Computed values

compound, symmetry, case, functional, remark, result, experiment
In2Al2AsSb3, Pmm2, +0.8% biaxial strain in the (100) plane, PET-OMAD-S (machine-learned potential), without LO-TO splitting, top zone-centre optical mode 320 1/cm, -
Hf4CrCN4, R3m, -, SevenNet-l3i5 (machine-learned potential), without LO-TO splitting, top zone-centre optical mode 566 1/cm, -
ordered In0.75Ga0.25N, "Pm, no. 6", under biaxial strain of +1% in the (001) plane, DFT-PBEsol, -, strain energy per atom 2.036 meV/atom; mean in-plane stress σ∥ (positive = tensile) 2.370 GPa, -
ordered Ge0.75Sn0.25, "P-3m1, no. 164", -, DFT-PBE, -, wavenumber of the lowest-lying optical phonon at the Brillouin zone centre (negative if imaginary) 36.71 1/cm, -
In2Ga5As2Sb5, Cm, -, PET-OMat-S (machine-learned potential), -, isotropic shear modulus μ (Hill approximation) 25.93 GPa; VRH-averaged elastic modulus E 64.88 GPa, -
InGaPSb, Pmm2, -, WC, doubtful: it includes the strain energy of another functional's geometry, ΔHf -0.13 eV per atom, -
AgAl4, "P-6m2, no. 187", under biaxial strain of -1% in the (11-20) plane, EAM (force field), doubtful: it relaxed to a cell whose proportions differ from the given one's by over 8%, volume 16.8 Å³/atom, -
LiZnP, F-43m, "+2.25% uniaxial strain along [110], other dimensions held", DFT-PBEsol, -, wavenumber of the lowest-lying optical phonon at the Brillouin zone centre (negative if imaginary) 215.4 1/cm; ε∞ (isotropic average) 10.13; n∞ (orientational average) 3.183, -
NbO10TaV2, "Amm2, no. 38", under biaxial strain of +1% in the (001) plane, LDA+U, doubtful, orientationally averaged effective hole mass (harmonic average) 2.069 m0, -
trigonal tellurium, "P3_121, no. 152", [1-100] axis strained uniaxially by +1%, r²SCAN+D4, -, volume 35.1 Å³/atom, unstrained Te (P3221): volume 33.77 Å³/atom (diffraction)
Fe2Sb, "P4/nmm, no. 129", using the Fe2As cell parameters, DFT-PBE, -, density of electronic states g(E) within roughly 0.2 eV on either side of the Fermi level 0.901 states/eV per atom; spin polarization near the Fermi level -25.76 %; highest spin moment of any atom 1.676 Bohr magnetons, -
18R-zinc(II) sulfide, -, "+1.5% (0001) biaxial strain, out-of-plane dimension fixed", PET-MAD-S 1.6 (machine-learned potential), -, strain energy per atom 4.710 meV/atom; mean in-plane stress σ∥ (positive = tensile) 2.515 GPa, -
zirconium carbosulfide MAX phase, -, -, DFT-PBEsol, -, density of electronic states g(E) within roughly 0.2 eV on either side of the Fermi level 0.194 states/eV per atom, -
PbTh, "I4_1/amd, no. 141", -, DFT-PBEsol, -, volume 29.4 Å³/atom, volume 29.15 Å³/atom (diffraction)
lithium tantalate, "R-3c, no. 167", at 12 gigapascals, DFT (r2SCAN), -, orientationally averaged effective hole mass (harmonic average) 0.713 m0, -
MnPd2Sb, "P4/mmm, no. 123", ferromagnetic (110) planes stacked antiferromagnetically, PW91, doubtful: it includes the strain energy of another functional's geometry, ΔE vs. FM start -106.7 meV per Mn atom, -
LaLiP2Sn, "Pmmm, no. 47", -, DFT (r2SCAN), -, density of electronic states g(E) within roughly 0.2 eV on either side of the Fermi level 0.270 states/eV per atom, -
CdMgO4Zn2, "P3m1, no. 156", [1-100] axis strained uniaxially by -2%, DFT-PBEsol, -, mean lateral strain ε_lat 0.709 %, -
CoCu, Imma, -, DFT-PBE, doubtful: it includes the strain energy of another functional's geometry, ΔHf 0.16 eV per atom, -
CIn2S, "P3m1, no. 156", -, DFT-PBE, -, density ρ 5.310 g/cm^3; mean distance to the closest neighbouring atom 2.294 Å; length of lattice vector a 3.836 Å; cell length c 6.717 Å; average distance from the In site to its first coordination shell 2.235 Å, -
GaO4V2, "Fd-3m, no. 227", under biaxial strain of -2% in the (110) plane, AM05, -, density of electronic states g(E) within roughly 0.4 eV on either side of the Fermi level 0.645 states/eV per atom, -
palladium ditelluride, "P-3m1, no. 164", under biaxial strain of +1% in the (0001) plane, DFT-PBE, -, perpendicular strain ε⊥ along the (0001) normal -1.105 %, -
CaLi4N2, "I4_1/amd, no. 141", under biaxial strain of -2.4% in the (001) plane, PBE+D3(BJ), -, calculated smallest direct gap 1.710 eV, -
sphalerite-type cadmium telluride, -, [001] axis strained uniaxially by -1%, PET-OMAD-S (machine-learned potential), -, volume 34.2 Å³/atom, unstrained CdTe (F-43m): volume 34.01 Å³/atom (diffraction)
Al2Ni3, "P4/mmm, no. 123", under biaxial strain of +2.25% in the (001) plane, DFT-PBEsol, doubtful, highest spin moment of any atom 0.109 Bohr magnetons, -
CsHf2InO6, "P4/mmm, no. 123", -, DFT-PBE, -, wavenumber of the lowest-lying optical phonon at the Brillouin zone centre (negative if imaginary) -161.3 1/cm, -
tungsten disulphide, -, "atomically thin sheet, in-plane εxx = εyy = -0.8%", DFT (r2SCAN), -, strain energy per atom 2.415 meV/atom; mean normal membrane stress (tension positive) -1.582 N/m, -
AlCu2InTe4, "I-4, no. 82", -, PBE0, -, calculated bandgap 2.05 eV, -
PdPtSn8, C222, -, DFT-PBEsol, -, volume 23.5 Å³/atom, -
rock-salt lanthanum monoselenide, -, -, PET-OMAD-S (machine-learned potential), -, polycrystalline longitudinal sound velocity 4.085 km s⁻¹; polycrystalline shear wave velocity 1.688 km s⁻¹; ΘD (elastic) 188.9 K, "Debye temperature 231 K (calorimetric, low-temperature specific heat)"
ordered In0.375Al0.625N, "Pm, no. 6", using the Ga3Al5N8 cell parameters, DFT (r2SCAN), -, ε(0) 8.4, -
AlB3N3P, "Cm, no. 8", "-1.5% [001] uniaxial strain, lateral dimensions fixed", PBE+D3(BJ), -, density of electronic states g(E) within roughly 0.4 eV on either side of the Fermi level 0.098 states/eV per atom, -